{"compound": "orthorhombic Y-Ni-Ga compound YNi₃Ga₂", "space_group": "Cmmm", "method": "PET-OMat-S (machine-learned potential)", "remark": "without LO-TO splitting", "highest Γ-point phonon frequency [cm^-1]": 295}
{"compound": "hexagonal SrCuP (strontium copper phosphide)", "space_group": "P6̄m2", "method": "PBEsol", "remark": "without LO-TO splitting", "highest Γ-point phonon frequency [cm^-1]": 277}
{"compound": "cubic Ti-Nb-Ta compound TiNbTa₄", "space_group": "F4̄3m", "method": "HSE06", "remark": "without LO-TO splitting", "highest Γ-point phonon frequency [cm^-1]": 262}
{"compound": "monoclinic Ca-Ni-Zn-Al compound CaNi₃ZnAl", "space_group": "P2/m", "system": "[100] axis strained uniaxially by -0.5%", "method": "PBEsol", "remark": "without LO-TO splitting", "highest Γ-point phonon frequency [cm^-1]": 374}
{"compound": "orthorhombic ordered Hf₀.₇₅Zr₀.₂₅", "space_group": "Pmm2", "method": "PET-OMAD-S (machine-learned potential)", "remark": "without LO-TO splitting", "highest Γ-point phonon frequency [cm^-1]": 141}
{"compound": "tetragonal Au₄Rb₆BrCl", "space_group": "I4/mmm", "method": "BEEF-vdW", "remark": "without LO-TO splitting", "highest Γ-point phonon frequency [cm^-1]": 105}
{"compound": "cubic ordered Mg₀.₅Zn₀.₅La", "space_group": "Fm3̄m", "method": "PBEsol", "remark": "without LO-TO splitting", "highest Γ-point phonon frequency [cm^-1]": 209}
{"compound": "hexagonal NbZrSiC", "space_group": "P6̄m2", "method": "HSE06", "remark": "without LO-TO splitting", "highest Γ-point phonon frequency [cm^-1]": 608}
{"compound": "delafossite LaCuO2", "space_group": "R-3m", "system": "+2% uniaxial strain along [11-20]", "method": "PBEsol", "remark": "without LO-TO splitting", "highest Γ-point phonon frequency [cm^-1]": 647, "experiment": "unstrained LaCuO2 (3-layer polytype, R-3m): highest zone-centre phonon 652 cm⁻¹ (powder, Raman)"}
{"compound": "orthorhombic Sc₂ZrN₂ (scandium zirconium nitride)", "space_group": "Immm", "method": "PBEsol", "remark": "without LO-TO splitting", "highest Γ-point phonon frequency [cm^-1]": 527}
{"compound": "Hf2CoN", "space_group": "Cmcm", "system": "-1.6% uniaxial strain along [010]", "method": "PET-MAD-S 1.6 (machine-learned potential)", "remark": "without LO-TO splitting", "highest Γ-point phonon frequency [cm^-1]": 507}
{"compound": "monoclinic BaWAs₃ (barium tungsten arsenide)", "space_group": "C2/m", "system": "at a pressure of 1.5 GPa", "method": "r2SCAN", "remark": "without LO-TO splitting", "highest Γ-point phonon frequency [cm^-1]": 292}
{"compound": "trigonal CsLiPdF₆ (cesium lithium palladium fluoride)", "space_group": "P312", "method": "r2SCAN", "remark": "without LO-TO splitting", "highest Γ-point phonon frequency [cm^-1]": 606}
{"compound": "rhombohedral InBiTe₂ (indium bismuth telluride)", "space_group": "R3m", "method": "PBEsol", "remark": "without LO-TO splitting", "highest Γ-point phonon frequency [cm^-1]": 117}
{"compound": "BaSr2TiSn2O9", "space_group": "P3m1", "method": "PBEsol", "remark": "without LO-TO splitting", "highest Γ-point phonon frequency [cm^-1]": 792}
{"compound": "MgCd2S3", "space_group": "P3m1", "system": "-2% biaxial strain in the (0001) plane", "method": "PBEsol", "remark": "without LO-TO splitting", "highest Γ-point phonon frequency [cm^-1]": 379}
{"compound": "monoclinic PbSn₂GeSe₂Te₂", "space_group": "Pm", "system": "+1.6% biaxial strain in (001), no Poisson relaxation", "method": "r2SCAN+rVV10", "remark": "without LO-TO splitting", "highest Γ-point phonon frequency [cm^-1]": 193}
{"compound": "tetragonal Ba-Au-In-Sn compound BaAu₂InSn", "space_group": "I4̄m2", "method": "PBEsol", "remark": "without LO-TO splitting", "highest Γ-point phonon frequency [cm^-1]": 142}
{"compound": "PoAlGaSe4", "space_group": "I-4", "method": "PET-MAD-S 1.6 (machine-learned potential)", "remark": "without LO-TO splitting", "highest Γ-point phonon frequency [cm^-1]": 384}
{"compound": "tetragonal MgAg₂SnSe₄ (magnesium silver tin selenide)", "space_group": "P4̄2m", "system": "+3% strain along [001], no Poisson relaxation", "method": "PET-MAD-S 1.6 (machine-learned potential)", "remark": "without LO-TO splitting", "highest Γ-point phonon frequency [cm^-1]": 286}
{"compound": "orthorhombic Cs₂Pd₂PtSe₄ (cesium palladium platinum selenide)", "space_group": "Fmmm", "method": "r2SCAN", "remark": "without LO-TO splitting", "highest Γ-point phonon frequency [cm^-1]": 239}
{"compound": "tetragonal ordered Hg₀.₂₅Cd₀.₇₅Te", "space_group": "I4̄2m", "method": "PET-OMAD-S (machine-learned potential)", "remark": "without LO-TO splitting", "highest Γ-point phonon frequency [cm^-1]": 153}
{"compound": "orthorhombic Y-La-Cu compound YLaCu", "space_group": "Cmcm", "method": "WC", "remark": "without LO-TO splitting", "highest Γ-point phonon frequency [cm^-1]": 166}
{"compound": "hexagonal BaMgSe₂ (barium magnesium selenide)", "space_group": "P6₃/mmc", "method": "PBEsol", "remark": "without LO-TO splitting", "highest Γ-point phonon frequency [cm^-1]": 274}
{"compound": "tetragonal CaMg₂H₆ (calcium magnesium hydride)", "space_group": "P4/mmm", "system": "+2.4% equibiaxial strain in (110)", "method": "PBEsol", "remark": "without LO-TO splitting", "highest Γ-point phonon frequency [cm^-1]": 1595}
{"compound": "triclinic TiAgF₆ (titanium silver fluoride)", "space_group": "P1̄", "system": "+1.5% biaxial strain in (001), no Poisson relaxation", "method": "MACE-MPA-0 (machine-learned potential)", "remark": "without LO-TO splitting", "highest Γ-point phonon frequency [cm^-1]": 603}
{"compound": "orthorhombic Cu₂AgAsSe₄", "space_group": "Pmn2₁", "system": "same cell size and shape as AgCu₂AsS₄", "method": "PBEsol", "remark": "without LO-TO splitting", "highest Γ-point phonon frequency [cm^-1]": 203}
{"compound": "F", "space_group": "R-3m", "system": "at 3 GPa", "method": "PBEsol+D3", "remark": "without LO-TO splitting", "highest Γ-point phonon frequency [cm^-1]": 999}
{"compound": "rhombohedral TlBiS₂ (thallium bismuth sulfide)", "space_group": "R3m", "method": "PBEsol", "remark": "without LO-TO splitting", "highest Γ-point phonon frequency [cm^-1]": 243}
{"compound": "monoclinic ZnGe₄O₉", "space_group": "C2", "method": "MACE-MPA-0 (machine-learned potential)", "remark": "without LO-TO splitting", "highest Γ-point phonon frequency [cm^-1]": 870}
{"compound": "rhombohedral Pb₄GeSe₃Te₂", "space_group": "R3m", "system": "same cell size and shape as Pb₄SnSe₃Te₂", "method": "GFN1-xTB (tight binding)", "remark": "without LO-TO splitting", "highest Γ-point phonon frequency [cm^-1]": 183}
{"compound": "monoclinic Sr₂Cu₂HfSe₅ (strontium copper hafnium selenide)", "space_group": "C2/m", "method": "PET-MAD-S 1.6 (machine-learned potential)", "remark": "without LO-TO splitting", "highest Γ-point phonon frequency [cm^-1]": 210}